Computed values

Q: What does r2SCAN give for ScHf$_{6}$TiN$_{10}$ (scandium hafnium titanium nitride) (#8)?
A: The shear modulus is 115 GPa and the Young's modulus is 296 GPa.

Q: What does r2SCAN give for B$_{2}$Co$_{6}$Ge (#71)?
A: The volume is 9.6 Å³/atom.

Q: What does r2SCAN+rVV10 give for TlAg2InS4 (I-4)?
A: The volume is 24.8 Å³/atom.

Task: estimate the r2SCAN+rVV10 result for a (001) slab of BaY$_{2}$Te$_{4}$ (barium yttrium telluride) (#62).
Answer: surface energy 0.63 J/m2

Q: What does r2SCAN give for Al$_{2}$GeMgO$_{6}$ (#148)?
A: The calculated band gap is 4.00 eV.

Task: estimate the r2SCAN result for ZnTi$_{5}$Nb$_{6}$O$_{26}$ (zinc titanium niobium oxide) (#10).
Answer: bulk modulus 180 GPa

Q: What does r2SCAN give for ordered W$_{1.5}$Mo$_{1.5}$C$_{2}$ (#185) (no spin)?
A: The formation energy is 0.07 eV/atom.

Task: estimate the r2SCAN result for ZrGe3 (Cmcm).
Answer: calculated band gap 0.00 eV

Q: What does r2SCAN give for PdRhSe2S2 (Pca21)?
A: The formation energy is -0.38 eV/atom.

Q: What does r2SCAN give for Y3Si2N (P4/mbm)?
A: The magnetic moment is 0.00 μB/atom.

Task: estimate the r2SCAN result for ordered LaGa$_{0.5}$Al$_{1.5}$ (#187).
Answer: magnetic moment 0.00 μB/atom

Task: estimate the r2SCAN+U+rVV10 result for CuNa$_{2}$O$_{8}$S$_{2}$ (#2).
Answer: shear modulus 18 GPa and Young's modulus 46 GPa

In the lab, GaN (P63mc) shows a volume of 11.52 Å³/atom (diffraction).
Task: estimate the HSE06 result for rock-salt GaN (#225).
Answer: volume 9.3 Å³/atom

Task: estimate the r2SCAN result for a neutral In vacancy in ScRh5In4 (C2/m).
Answer: change of the net moment by a vacancy 0.00 μB

Task: estimate the r2SCAN result for the (103) surface of Ti2RuIr2Ge2 (I-42d) (remark: may be polar).
Answer: surface energy 2.26 J/m2

Task: estimate the r2SCAN+rVV10 result for the (0001) surface of BaAuBi (P63/mmc).
Answer: work function 1.44 eV

Task: estimate the HSE06 result for Bi$_{11}$CuO$_{28}$ReTa$_{3}$ (#1).
Answer: formation energy -1.58 eV/atom

Q: What does r2SCAN give for the (111) surface of Ti7Pt6Cu3N3 (Pm-3m)?
A: The surface energy is 1.93 J/m2.

Q: What does r2SCAN give for a (20-21) slab of W-Cr-Ga compound W$_{2}$Cr$_{3}$Ga (#164)?
A: The work function is 3.95 eV.

Measurements on Se (amorphous) find a formation enthalpy of 5 kJ/mol (relative to trigonal Se).
Task: estimate the r2SCAN+rVV10 result for trigonal Se.
Answer: formation energy 0.00 eV/atom

Task: estimate the r2SCAN result for orthorhombic CsTa13GaTe4 (Pmmm).
Answer: formation energy -0.22 eV/atom

Task: estimate the r2SCAN result for a (103) slab of Sr-Pd-Bi compound SrPd$_{2}$Bi$_{2}$ (#129).
Answer: work function 3.83 eV

Task: estimate the r2SCAN result for Mg$_{3}$Si$_{2}$ (magnesium silicide) (#127).
Answer: shear modulus 39 GPa and Young's modulus 98 GPa

Q: What does r2SCAN+rVV10 give for B$_{9}$Li$_{2}$N$_{9}$Se$_{8}$Sn$_{4}$ (#156)?
A: The formation energy is -1.03 eV/atom.

Task: estimate the r2SCAN+U result for Li2Al2VO5 (P2/c).
Answer: shear modulus 116 GPa and Young's modulus 282 GPa

Task: estimate the G0W0 with spin-orbit coupling result for ordered Mg$_{0.5}$Cd$_{0.5}$As$_{2}$ (#22).
Answer: calculated band gap 1.61 eV

Task: estimate the PBEsol result for the (10-11) surface of CaY3CuAu3Si4 (P63/mmc).
Answer: surface energy 1.24 J/m2

Task: estimate the r2SCAN result for LiMoO$_{2}$ (lithium molybdenum oxide) (#2).
Answer: shear modulus 104 GPa and Young's modulus 258 GPa

Task: estimate the PBEsol result for Sm3IrIn5 (P-62m).
Answer: shear modulus 45 GPa and Young's modulus 112 GPa

Task: estimate the r2SCAN result for the (10-1) surface of TlIn7Ga16N24 (Pm).
Answer: surface energy 1.65 J/m2

In experiments on SnO2 (P42/mnm), the Young's modulus is 233 GPa. In experiments on SnO2 (rutile, P42/mnm), the shear modulus is 101.67 GPa (298 K, Hill average from single-crystal constants, ultrasonic pulse).
Task: estimate the r2SCAN+rVV10 result for SnO2 (Pnma).
Answer: shear modulus 63 GPa and Young's modulus 166 GPa

Q: What does r2SCAN give for the (20-1) surface of TiVMoN3 (P21/m)?
A: The surface energy is 2.40 J/m2.